Simulation summary

monoclinic Ca₄SnGeTe₆ (C2/m, no. 12) / DFT-PBEsol (remark: doubtful) / electron effective mass: 0.12 m_e
monoclinic La₂NiAgZn(001) surface (P2₁/m, no. 11), 20.7 Å thick layer / SG4 / calculated band gap: 0.00 eV
tetragonal Fr₂SnI₄ (I4/mmm, no. 139) / HISS / calculated smallest direct gap: 1.689 eV
tetragonal Ru₂Ir₃Zn(110) surface (P4/mmm, no. 123), 5.7 Å thick layer / r2SCAN+SOC / density of states within about 0.2 eV of the Fermi level: 1.075 states/eV per atom
Y3AlC (Pm-3m) / r2SCAN0 (remark: doubtful) / calculated widest gap near the Fermi level: 0.760 eV / calculated gap between filled and empty levels: 0.760 eV
monoclinic WInO₄ (P2₁/c, no. 14) / DFT-PBEsol / density of states within about 0.4 eV of the Fermi level: 0.393 states/eV per atom
monoclinic Pb₂SnSTeSe (Cm, no. 8) / DFT-PBEsol / volume: 28.4 Å³/atom
NbRh5In4 (P4/mmm), (101) surface, 11.9 Å film / DFT-r2SCAN / work function: 3.94 eV
alpha-PbO2-type TiO₂, Co_{Ti} center, substitution level 1/8 / DFT-HSE06 / calculated widest gap near the Fermi level: 1.845 eV / calculated gap between filled and empty levels: 1.845 eV / net spin moment of the cell: 5 μB / largest spin moment on one atom: 3.292 μB [measured: TiO2 (Pbcn): band gap = 3.18 eV (powder, nanostructure, valence-loss EELS and UV-VIS diffuse reflectance)]
rhombohedral Bi₆MoO₁₂ (R-3, no. 148), P_{O} center (next to 2 Bi), substitution level 1/24 / DD-r2SCANH (remark: doubtful: the cells may differ in a second way, such as a distortion that only some of them made, so their differences needn't come from the stated change) / calculated widest gap near the Fermi level: 2.057 eV / calculated gap between filled and empty levels: 2.057 eV
La2PdAs (Cmcm), (001) surface, 4.4 Å film / HSEsol (remark: doubtful: it includes the strain energy of another functional's geometry) / surface energy: 1.10 J/m2
trigonal Sc₂GaF₉ (P-3m1, no. 164) / DFT-r2SCAN / elastic Debye temperature: 541.3 K
monoclinic Sr₃Cr₂O₈(100) surface (C2, no. 5), 4.3 Å thick layer / DFT-HSE06 / electron affinity: 2.08 eV
orthorhombic Ti₃IrO(110) surface (Cmcm, no. 63), 11.4 Å thick layer / BLYP / density of states within about 0.4 eV of the Fermi level: 0.898 states/eV per atom
Hf2ZrCoCu2Al3 (Amm2), (110) surface, 3.7 Å film / r2SCAN+rVV10 (remark: doubtful: it includes the strain energy of another functional's geometry) / surface energy: 2.45 J/m2
tetragonal Sc₅Al₃(100) surface (I4/mmm, no. 139), 6.5 Å thick layer / DFT-r2SCAN / surface energy: 1.33 J/m2